Calculations on VNb2CN2 in I4/mmm with r2SCAN yield a DOS within ~0.2 eV of EF of 0.497 states/eV per atom.

With PBEsol, we obtain for Ba3Ga2WO9 in P-3m1 (remark: doubtful) a harmonic average of the effective mass of holes over crystal directions of 1.236 m_e.

With r2SCAN, we obtain for Rb2KNbO4 in I-42m an elastic stiffness constant C13 of 28.58 GPa, an elastic stiffness constant C33 of 51.80 GPa, an elastic stiffness constant C44 of 7.04 GPa, a ν_VRH of 0.388, a vL (polycrystal) of 3.632 km/s and a shear sound speed (polycrystalline) of 1.556 km/s.

With MACE-MPA-0 (machine-learned potential), we obtain for Ti2NbGe3 in P-6m2 a K0 of 135 GPa.

Calculations on CaCd2Zn2S5 in R3m with HSE06 yield an average volume per atom of 24 A^3/atom.

Calculations on CsSiS3 in P-1 with HISS+SOC (remark: doubtful: the cell's symmetry or starting geometry may have kept it from a lower structure) yield a calculated Eg of 3.9 eV.

With PBEsol, we obtain for BeZnS2 in P-4m2 (ε_biax = -1.5% in the (001) plane) (remark: without LO-TO splitting) a highest-frequency Γ mode without LO–TO splitting of 584 1/cm.

Calculations on B2 AlIr with PET-OMAD-S (machine-learned potential) yield a ν_VRH of 0.285, a vL (polycrystal) of 5.271 km/s, a shear sound speed (polycrystalline) of 2.888 km/s and a θD^el of 404.1 K.

With WC, we obtain for Y3InN in Pm-3m (ε_biax = +1.5% in the (001) plane) a calculated Eg of 0.0 eV.

Calculations on α-tungsten diphosphide (uniaxial strain ε = -3% along [100]) with HSE06 yield a calculated Eg of 0.0 eV. In experiments on unstrained WP2 (Cmc21), the band gap is 0 eV (a metal, no gap).

Calculations on Sc3Pd2Zn in P4/mmm with HISS yield an average volume per atom of 18 A^3/atom.

Calculations on MgZnO2 in P4/mmm (at 15 GPa) with HSE06 yield a calculated Eg of 3.8 eV. When MgZnO2 (alloy, P63mc) is measured, the band gap is 4.5 eV (film).

With rev-vdW-DF2, we obtain for Al3GaN4 in P-4m2 a calculated lowest direct bandgap of 3.422 eV. In experiments on Al0.75Ga0.25N (alloy, wurtzite, P63mc), the band gap is 5.25 eV (film, 300 K, deep-UV photoluminescence).

With r2SCAN, we obtain for RbGaAsH in P3m1 a density of 4.211 g cm⁻³, a mean nearest-neighbor separation of 2.107 Å, an a-axis length of 4.099 Å, a unit-cell edge length c of 6.264 Å and an average distance from the Ga site to its first coordination shell of 1.628 Å.

With PBEsol, we obtain for Rh5Ni in P4/mmm (uniaxially strained by +2% along [001], zero transverse strain) a minimum optical phonon frequency ω_min at the Γ point (imaginary modes negative) of 93.84 1/cm.

Calculations on VNb4 in C2/m with PBEsol (remark: without LO-TO splitting) yield a highest-frequency Γ mode without LO–TO splitting of 204 1/cm.